Simulation summary

HSE06 gives LiLa₂YHfTiO₉ (P1̄) a calculated least direct gap of 5.21 eV and a calculated band gap with spin-orbit coupling of 5.21 eV.
HSE06 gives the sodium cerium oxide Na₂CeO₃ (C2/c) a calculated least direct gap of 4.47 eV, a density of 4.55 g/cm³ and an energy above competing phases of -81 meV/atom.
r²SCAN+rVV10 gives the zinc gallium hafnium sulfide ZnGa₂HfS₆ (P1̄) a calculated least direct gap of 1.63 eV.
HSE06 predicts that Hg₂S₂O₇ (P2) has a calculated least direct gap of 4.37 eV and a calculated band gap with spin-orbit coupling of 4.32 eV.
HSE06 gives the yttrium titanium fluoride YTiF₇ (Pmmn) a calculated least direct gap of 6.00 eV.
r2SCAN gives the manganese hafnium tantalum nitride MnHf₂TaN₅ (P1̄) a calculated least direct gap of 1.16 eV.
HSE06 gives calcite-type AlBO₃ a calculated least direct gap of 8.09 eV and a density of 3.61 g/cm³.
HSE06 gives BiZn2Mn2GaTe4 (R3m) a calculated least direct gap of 0.72 eV.
HSE06 gives SrCaSi₂F₁₂ (P4̄2m) a calculated least direct gap of 9.84 eV.
HSE06 gives the sodium indium selenide NaInSe₂ (R3̄m) a calculated least direct gap of 2.12 eV and a calculated band gap with spin-orbit coupling of 1.78 eV.
HSE06 predicts that the vanadium molybdenum oxide V₂MoO₅ (C2/c) has a calculated least direct gap of 1.64 eV and a density of 5.34 g/cm³.
HSE06 gives BP (P63mc) a calculated least direct gap of 3.82 eV. Measurements on BP (F-43m) find a smallest direct gap of 4.25 eV (film, photo- and electroreflectance).
r²SCAN+U predicts that the cesium vanadium fluoride CsVF₅ (Pnma) has a calculated least direct gap of 1.61 eV.
HSE06 predicts that the vanadium molybdenum oxide V₂MoO₈ (C2/m) has a calculated least direct gap of 1.81 eV.
HSE06 gives Si3O4N2H2 (I-42m) a calculated least direct gap of 6.49 eV.
HSE06 gives the tungsten molybdenum nitride WMo₂N₆ (P3m1) a calculated least direct gap of 1.48 eV.
HSE06 predicts that the barium hafnium tantalum oxide Ba₄Hf₃Ta₈O₂₃ (P3̄m1) has a calculated least direct gap of 0.71 eV.
r²SCAN+rVV10 gives the lanthanum bismuth zirconium sulfide LaBiZrS₅ (P2₁/c) (spin polarisation off) a calculated least direct gap of 2.05 eV.
r2SCAN gives the thulium platinum scandium oxide TmPtScO₅ (P3m1) (remark: 4f levels left out) a calculated least direct gap of 2.42 eV.
r2SCAN predicts that Mg2Ga2O5 (C2/m) has a calculated least direct gap of 3.35 eV.
HSE06 gives Li5SbTe (I41md) a calculated least direct gap of 1.90 eV and a calculated band gap with spin-orbit coupling of 1.66 eV.
HSE06+D3 predicts that Be₃Te₈SeO₁₆F₁₂ (Pm) has a calculated least direct gap of 5.18 eV, a density of 4.70 g/cm³ and an energy above competing phases of 26 meV/atom.
r²SCAN+rVV10 predicts that paramelaconite (Cu₄O₃) has a calculated least direct gap of 0.73 eV. When Cu4O3 (paramelaconite, I41/amd) is measured, the smallest direct gap is 1.37 eV (film, 300 K, UV-Vis-NIR transmission and reflectance).
r²SCANh gives the lithium calcium iron nitride LiCaFeN₂ (P3m1) a calculated least direct gap of 1.89 eV, a density of 3.80 g/cm³ and an energy above competing phases of 34 meV/atom.
HSE06 gives Lu2Pd3S6 (Im-3m) a calculated least direct gap of 2.54 eV.
HSE06 gives the silver indium gallium selenide Ag₂InGaSe₄ (I4̄) a calculated least direct gap of 1.18 eV. Experiment gives AgGa0.5In0.5Se2 (alloy, I-42d) a band gap of 1.4 eV (optical transmission edge).
r²SCAN+U gives the calcium titanium oxide Ca₄TiO₅ (I4̄) a calculated least direct gap of 1.28 eV.
HSE06 predicts that Zn2V2O7 (P-1) has a calculated least direct gap of 3.76 eV.
r2SCAN predicts that LiBH₄ (P4₂/n) has a calculated least direct gap of 7.03 eV.
HSE06 predicts that CsMn2TlSb2 (P4mm) has a calculated least direct gap of 0.62 eV.
HSE06 gives the vanadium oxide VO (Pmmn) a calculated least direct gap of 3.59 eV and a density of 5.64 g/cm³. Experimentally, VO (Fm-3m) has a density of 5.758 g/cm³.
HSE06 predicts that the calcium aluminum arsenide Ca₃Al₂As₄ (C2/m) has a calculated least direct gap of 1.61 eV.